FeNi₄Pt (Cmmm, orthorhombic), +3% (100) biaxial strain; r2SCAN; density of states within about 0.2 eV of the Fermi level: 0.768 states/eV per atom; spin polarisation near the Fermi level: -60.11 %; largest spin moment on one atom: 3.268 μB; energy relative to the unstrained cell: 14.61 meV/atom; mean in-plane stress, positive in tension: 6.353 GPa
CIn₂Pb (P6₃/mmc, hexagonal), lattice fixed to that of In₂SnC; PET-OMAD-S (machine-learned potential); bulk modulus: 81 GPa
HfMnSb₂ (P3̄m1, trigonal); HSE06; energy of formation: -0.47 eV per atom
BiCa₂O₆Sc (Fm3̄m, cubic); HSE06; calculated band gap: 4.18 eV
sigma-AlTa₂ (P4₂/mnm, tetragonal), +1.2% (001) biaxial strain; SevenNet-0 (machine-learned potential); energy relative to the unstrained cell: 3.716 meV/atom; mean in-plane stress, positive in tension: 2.859 GPa
UIr3B2 (P6/mmm); r2SCAN; volume: 13.5 Å³ per atom [observed: volume 13.24 Å³/atom (diffraction)]
Cd₂MgTe₃ (P3m1, trigonal); WC; hole mass (harmonic mean over directions): 0.215 m_e
BaIn₂Ir (Cmcm, orthorhombic), at a pressure of 3 GPa; PBEsol; density of states within about 0.2 eV of the Fermi level: 0.423 states/eV per atom
In₂MgO₄ (Cmce, orthorhombic), lattice fixed to that of MgLa₂O₄; HSEsol; calculated smallest direct gap: 1.475 eV
SrAg2SnS3Se (P1); r2SCAN; energy of formation: -0.86 eV per atom
Co₃GaNi₂ (Cmmm, orthorhombic); r2SCAN (remark: doubtful: it includes the strain energy of another functional's geometry); energy of formation: -0.07 eV per atom
Cl₆Cu₂InTl (R3̄, rhombohedral); evGW0@PBEsol; calculated smallest direct gap: 3.306 eV
Mo₄Nb₂W (Fmm2, orthorhombic), +3.6% [010] uniaxial strain; PET-OMAD-S (machine-learned potential); volume: 16.1 Å³ per atom
GaInO₄Zn (Imma, orthorhombic); HSE06; calculated smallest direct gap: 3.354 eV [observed: GaInO4Zn (R-3m): band gap 3.27 eV (powder, optical gap)]
Co5CuTi6 (Cmmm); PBEsol; density of states within about 0.4 eV of the Fermi level: 1.124 states/eV per atom; spin polarisation near the Fermi level: 10.43 %; shear modulus (Hill average): 47.64 GPa; Young's modulus (Hill average): 131.0 GPa; largest spin moment on one atom: 0.747 μB; Poisson's ratio (Hill average): 0.375
NaO₅PZr (C2/c, monoclinic), +3.6% equibiaxial strain in (001), other strain components zero; HSE06; calculated band gap: 5.80 eV
InAsO4 (P21/c); r2SCAN (remark: doubtful: two programs disagree under PBEsol); hole mass (harmonic mean over directions): 1.600 m_e
Mo3Rh4Ir (Cmm2); LDA (remark: doubtful: it includes the strain energy of another functional's geometry); energy of formation: -0.14 eV per atom
CSi₄ (I4₁/amd, tetragonal); GFN1-xTB (tight binding); bulk modulus: 119 GPa
LaNiO2 (R-3m), on the lattice of GdNiO2; PBEsol+DMFT; largest lasting moment of a d shell in the paramagnet: 1.031 μB; largest instantaneous moment of a d shell: 1.182 μB
Hf3Pt2NiSi3 (Imm2); r2SCAN; density: 11.16 g/cm³; mean distance to the nearest neighbour: 2.533 Å; lattice constant a: 4.211 Å; lattice constant b: 12.63 Å; lattice constant c: 5.978 Å; mean distance from the Hf site to its 10 nearest neighbours: 2.822 Å
CsLaO₆Sn₂ (P4/mmm, tetragonal); PBE0@PBE; calculated smallest direct gap: 3.642 eV
β-MgMoO₄, +1.5% [100] uniaxial strain; HSE06; lattice constant a: 10.45 Å; lattice constant b: 9.241 Å; lattice constant c: 7.013 Å; density: 3.778 g/cm³; mean distance to the nearest neighbour: 1.801 Å; shortest distance from Mo to its first shell of neighbours: 1.726 Å
Nb₁₀Sn₇ (P3̄1m, trigonal), lattice fixed to that of Nb₁₀Pb₇; HSE06; calculated band gap: 0.00 eV